{"compound": "Mo", "space_group": "Im-3m", "system": "(110) surface, 4.5 Å film", "experiment": "work function 4.95 eV ((110) face)", "method": "PBE+rVV10L", "WF [eV]": 4.46}
{"compound": "ordered In0.5Ga0.5Te", "system": "neutral vacant indium site in a sheet, supercell size: 36 atoms", "method": "DFT (PBEsol)", "remark": "doubtful", "WF [eV]": 4.75}
{"compound": "MoN", "space_group": "P63/mmc", "system": "(11-20) surface, 5.7 Å film", "experiment": "MoN (phase not stated): work function 5.33 eV (capacitor top electrode material)", "method": "DFT (PBEsol)", "WF [eV]": 4.01}
{"compound": "Mo2Pt3Pd", "space_group": "Pmm2", "system": "(110) surface, 9.0 Å film", "method": "DFT (PBE)", "WF [eV]": 5.03}
{"compound": "C49 HfSi2", "system": "(001) facet, slab thickness = 9.1 Å", "experiment": "HfSi2 (Cmcm): work function 4.51 eV (298 K)", "method": "DFT (PBE)", "WF [eV]": 4.37}
{"compound": "LaAl2Ge2", "space_group": "P-3m1", "system": "(11-20) facet, slab thickness = 6.5 Å", "method": "DFT (r2SCAN)", "WF [eV]": 3.64}
{"compound": "IrPtO4", "space_group": "Cmmm", "system": "(100) facet, slab thickness = 9.7 Å", "method": "DFT (PBE)", "WF [eV]": 6.65}
{"compound": "HfZr2TiN2", "space_group": "Amm2", "system": "(010) facet, slab thickness = 3.8 Å", "method": "DFT (PBE)", "WF [eV]": 3.54}
{"compound": "CoFe", "system": "film, in (11-20) orientation,, ca. 9 Å thick, outermost iron exchanged for molybdenum", "method": "DFT (LDA)", "remark": "doubtful", "WF [eV]": 4.44}
{"compound": "SnCuO2", "space_group": "P4mm", "system": "free-standing 2D crystal, N = 4 layers", "method": "PBE+D3(BJ)", "remark": "doubtful", "WF [eV]": 5.17}
{"compound": "VCoSi", "space_group": "Pnma", "system": "(100) facet, slab thickness = 8.8 Å", "method": "RPBE", "WF [eV]": 4.56}
{"compound": "fcc Au", "system": "(311) facet, slab thickness = 12.5 Å", "experiment": "Au (fcc, Fm-3m): work function 5.22 eV (293 K, photoelectric)", "method": "DFT (PBE)", "WF [eV]": 5.04}